## tetragonal Zr7Mo (P4/mmm)
LDA results
DOS within ~0.2 eV of EF: 1.507 states/eV per atom

## tetragonal Mn3Pd2 (P4/mmm)
r²SCAN results
remark: not the ground state; doubtful: it relaxed to a cell whose proportions differ from the given one's by over 8%
total magnetic moment per atom: 2.59 μB per atom

## hexagonal TaNb2N3 (P63/mmc)
LDA results
E_form: -1.55 eV atom⁻¹

## hexagonal graphite (carbon), ε_[1-100] = +1%, uniaxial
rVV10 results
strain energy per atom: 2.514 meV atom⁻¹
uniaxial stress σ (positive in tension): 10.01 GPa

## tetragonal Ca3Ag2Ga (P4/mmm)
r²SCAN results
E_form: -0.35 eV atom⁻¹

## tetragonal Ta4Nb4NiPd3 (I4mm), external pressure of 6 GPa
GGA-PBEsol results
remark: without LO-TO splitting
maximum zone-center phonon frequency (no LO-TO splitting): 262 cm⁻¹

## tetragonal PtPdAgSi (P4mm)
PET-OMat-S (machine-learned potential) results
cell volume per atom: 15.3 Å³/atom

## tetragonal Al4SnSiS2 (I-4)
r²SCAN results
E_form: -0.39 eV atom⁻¹

## tetragonal Cu4Sn (I4/m), +1.6% biaxial strain parallel to (001)
PET-MAD-S 1.6 (machine-learned potential) results
remark: without LO-TO splitting
maximum zone-center phonon frequency (no LO-TO splitting): 188 cm⁻¹

## trigonal Al2BP3 (P3m1)
PBEsol on HSE06 bands + spin-orbit coupling results
direction-averaged μe at 300 K: 440.6 cm² V⁻¹ s⁻¹
electron mobility perpendicular to the c axis at 300 K: 404.9 cm² V⁻¹ s⁻¹
c-axis component of the electron mobility tensor at 300 K: 511.9 cm² V⁻¹ s⁻¹
hole mobility μh at 300 K (averaged over directions): 189.3 cm² V⁻¹ s⁻¹
hole mobility perpendicular to the c axis at 300 K: 253.1 cm² V⁻¹ s⁻¹
hole mobility μh along [001] at 300 K: 61.69 cm² V⁻¹ s⁻¹

## tetragonal SrSnS2 (P4/mmm)
PET-OMAD-S (machine-learned potential) results
lowest q = 0 optical phonon frequency ν_opt (minus sign if imaginary): -104.7 cm⁻¹

## orthorhombic silver sulphide (Ag2S) (P212121)
GGA-PBEsol results
compression modulus: 94 GPa

## BaIn2TeSe3 (C2), -3% biaxial strain in the (100) plane
r²SCAN results
static relative permittivity: 11.1

## monoclinic FeCo2In3Ga (C2/m)
r²SCAN results
remark: doubtful: the reference from which the result counts may be unsound
mixing energy relative to FeCo2In4 and FeCo2Ga4 in the I4/mmm structure: 6.265 meV atom⁻¹

## tetragonal Ag2ZnF4 (I-4)
GGA-PBEsol results
E_form: -1.34 eV atom⁻¹

## HfTiSi (P-62m)
PET-OMat-S (machine-learned potential) results
polycrystalline shear modulus in the Voigt-Reuss-Hill approximation: 74.18 GPa
Hill Young's modulus EH: 188.6 GPa
elastic modulus C11: 230.9 GPa
elastic modulus C12: 85.88 GPa
elastic modulus C13: 104.6 GPa
elastic modulus C33: 188.8 GPa

## Fe3Ge (Pm-3m)
r²SCAN results
total magnetic moment per atom: 1.95 μB per atom
experimental value: saturation moment per atom = 1.65 μB (cubic L1_2 (ε1), 0 K)

## LiBaAlSb2 (I-4m2)
SOGGA11 results
cell volume per atom: 28.3 Å³/atom

## tetragonal Li2CoSnS4 (I-42m)
r2SCAN+rVV10 results
cell volume per atom: 20.6 Å³/atom
experimental value: Li2CoSnS4 (Pc): volume = 21.15 Å³/atom (296 K, diffraction)

## orthorhombic magnesium peroxide (MgO2) (Cmcm)
MACE-MPA-0+D3(BJ) (machine-learned potential) results
cell volume per atom: 10.4 Å³/atom

## tetragonal Mg2SSe (P-4m2)
GGA-PBEsol results
cell volume per atom: 24.3 Å³/atom

## KTlPdCl3Br (Pm)
GGA-PBEsol results
direction-averaged optical dielectric constant: 3.510
directionally averaged long-wavelength refractive index: 1.873

## tetragonal CoPt8 (I4/mmm), external pressure of 5 GPa
LDA (VWN) results
total magnetic moment per atom: 0.42 μB per atom

## orthorhombic V3Ru (Immm)
GGA-PBEsol results
cell volume per atom: 12.9 Å³/atom